Simulation summary

high quartz (silicon(IV) oxide), +2% (0001) biaxial strain | Tersoff (force field) | volume 14 Å³/atom; vs measured: unstrained SiO2 (P6222): volume = 13.23 Å³/atom (diffraction)
HfMo2N4W (P2/m), +0.5% (100) biaxial strain | DFT-PBE | longest distance from N to its first shell of neighbours 2.260 Å | strain normal to the (100) plane -0.355 %
ordered Hg0.5Zn0.5Te (P-4m2) | DFT-PBE | volume 33 Å³/atom
ordered Sn0.375Ge0.625Se0.875Te0.125 (Pm), +5.4% shear, axes [100] and [010] | rev-vdW-DF2 | hole mass (harmonic mean over directions) 0.369 m_e | energy relative to the unstrained cell 8.898 meV/atom | shear stress 2.045 GPa
Ni7Au (Fm-3m) | DFT-PBEsol (remark: doubtful) | net moment 0.5 μB/atom
ilmenite-type NaNbO3 (R-3), -1% uniaxial strain along [11-20] | PET-OMat-S (machine-learned potential) | volume 13 Å³/atom; vs measured: unstrained NaNbO3 (R-3): volume = 12.83 Å³/atom (diffraction)
GaInO3 (R3c), uniaxial ε_[0001] = +4.5%, ε_⊥ = 0 | DFT-PBEsol | lowest optical phonon at the zone centre (negative if imaginary) 121.4 cm⁻¹
ordered Ta0.5Nb0.5VO5 (Pm), +2.4% (100) biaxial strain | AM05 | theoretical band gap 1.6 eV
NbMoSe2Te2, sheet, -3% biaxial strain in its plane | DFT-PBEsol | density of states within about 0.2 eV of the Fermi level 0.385 states/eV per atom | energy relative to the unstrained cell 11.91 meV/atom | mean in-plane stress, positive in tension -2.058 N/m
1T-TiTe2 (P-3m1) | r2SCAN+rVV10 (remark: without LO-TO splitting) | top optical phonon 270 cm-1
Li4AgF5 (C2/m), -0.75% biaxial strain in the (001) plane | DFT-PBEsol (remark: doubtful) | hole mass (harmonic mean over directions) 2.748 m_e
Cu2MgO4Si (P-3m1) | rigid-ion Morse (force field) (remark: without LO-TO splitting) | top optical phonon 1090 cm-1